First-principles data

DFT-LDA run on monoclinic ZrTiO4 in Pc, #7, (010) slab, 5.0 Å thick finished: calculated smallest direct gap = 3.179 eV [measured: bulk ZrTiO4 (alloy, Pbcn): band gap = 3.65 eV (diffuse reflectance at room temperature)]
HSE06 hybrid DFT run on trigonal Al5GaN6 in P31m, #157, (10-10) slab, 4.7 Å thick finished: calculated smallest direct gap = 3.126 eV
HSE06@PBE run on alpha-quartz GeO2 in P3121, #152, (0001) slab, 9.4 Å thick finished: calculated smallest direct gap = 4.986 eV [measured: bulk GeO2 (hexagonal, quartz type, P3121): band gap = 6.6 eV]
rev-vdW-DF2 run on alpha-PbO, two-dimensional structure, 2-layer finished: calculated smallest direct gap = 2.173 eV [measured: bulk PbO (P4/nmm): smallest direct gap = 2.84 eV (300 K, optical absorption)]
HSE06@PBE run on WMo2S6 in Cm, sheet, 2 layers finished: calculated smallest direct gap = 1.761 eV
HSE06@PBE run on rhombohedral LiNbS3 in R-3, #148 finished: calculated smallest direct gap = 2.148 eV
r²SCAN+D3(BJ) run on ZrSn3Se8 in P-3m1, sheet, 2 layers finished: calculated smallest direct gap = 0.600 eV
rev-vdW-DF2 run on monoclinic HfZrO4 in Pc, #7, (010) slab, 10.5 Å thick finished: calculated smallest direct gap = 3.957 eV